Computed values

CdTe (cadmium(II) telluride)
functional: PBE
volume: 36 Å³ per atom
experiment: volume = 34.01 Å³/atom (diffraction)

ZrTaCl₆ in #225
functional: PBE
Poisson's ratio (Hill average): 0.304
longitudinal speed of sound in a polycrystal: 5.221 km/s
transverse speed of sound in a polycrystal: 2.771 km/s
elastic Debye temperature: 298.5 K

CdSeO3 in Pnma, +2.4% biaxial strain in the (010) plane, other dimensions held
functional: PBEsol
calculated smallest direct gap: 3.275 eV

matlockite-type BaFI in P4/nmm, -0.75% uniaxial strain along [110]
functional: PBE
mean transverse strain: 0.625 %

Ag₅BiS₄ in #36
functional: WC
hole mass (harmonic mean over directions): 1.017 m_e

Ti₄Ir₇Co in #12
functional: PET-OMat-S (machine-learned potential)
lowest optical phonon at the zone centre (negative if imaginary): -105.4 cm⁻¹

ordered Y₃Al₀.₅Ga₀.₅C in #225
functional: r2SCAN+rVV10
bulk modulus: 85 GPa

Sc₂PbS₄ in #62, (001) biaxial strain, ε = +1.2%
functional: PBEsol
electron effective mass: 0.64 electron masses

ordered CaTi₀.₅Zr₀.₅O₃ in #123, at p = 8 GPa
functional: PET-OMAD-S+D3(BJ) (machine-learned potential)
volume: 12 Å³ per atom

Li6CdIn5 in P3m1
functional: PBE+D3(BJ)
remark: doubtful
density of states within about 0.4 eV of the Fermi level: 0.148 states/eV per atom

ordered Cd₀.₂Zn₀.₈S₀.₂Se₀.₈ in #44, [001]–[100] shear strain: +1.2%
functional: PBE
electron effective mass: 0.10 electron masses

BiSbSeTe₂, two-dimensional structure
functional: r2SCAN
remark: doubtful
ionization energy: 5.4 eV